DFT results

orthorhombic ZrSnO3 (space group Amm2, #38) was studied in SevenNet-l3i5 (machine-learned potential), where its volume equals 15.2 Å³ per atom.
Within r2SCAN meta-GGA, Zr2CrWTa4C8 (space group P-1) is found to have a volume of 11.3 Å³ per atom.
Within PET-OMat-S (machine-learned potential), tetragonal Au5CrAs (space group P4/mmm, #123) (remark: not the ground state) is found to have an energy of formation of 0.10 eV per atom.
Within HSE06+D3(BJ), C23H6F10O2S2 (space group P-1) is found to have a computed smallest direct gap of 2.026 eV.
monoclinic Li5Pt (space group C2/m, #12) was studied in vdW-DF, where its density of states within about 0.2 eV of the Fermi level equals 0.387 states/eV per atom.
rhombohedral Zr6Ag7F31 (space group R-3, #148) (+1% uniaxial strain along [11-20], other dimensions held) was studied in r2SCAN meta-GGA, where its mean electron mass equals 0.74 electron masses.
orthorhombic Y8C2BiSb3 (space group Amm2, #38) was studied in BEEF-vdW (remark: doubtful: it includes the strain energy of another functional's geometry), where its energy of formation equals -0.78 eV per atom.
Within DFT (PBEsol), orthorhombic PdGeS (space group Pca21, #29) (+1.5% biaxial strain in the (010) plane) (remark: doubtful: the gap is so narrow that the bands may be crossed or inverted) is found to have a computed band gap of 0.07 eV.
Within PET-OMAD-S+D3(BJ) (machine-learned potential), hexagonal BiK3 (space group P63/mmc, #194) is found to have a volume of 40.3 Å³ per atom. Experimentally, BiK3 (P63/mmc) has a volume of 45.17 Å³/atom (diffraction).
Within SOGGA11, orthorhombic FeScC2 (space group Amm2, #38) (on the lattice of ErFeC2) is found to have a density of states within about 0.2 eV of the Fermi level of 0.643 states/eV per atom, a mean Fermi velocity of 1.940 10⁵ m/s, a spin polarisation near the Fermi level of -11.80 % and a largest spin moment on one atom of 0.791 μB.
Within HSE06@PBE, monoclinic SrBaNH (space group Cm, #8) (+2% biaxial strain in the (010) plane, other dimensions held) is found to have a computed band gap of 2.81 eV.
Within rev-vdW-DF2, trigonal VW2S4Se2 (space group P3m1, #156) (spins ferromagnetic) is found to have an energy of formation of -0.86 eV per atom.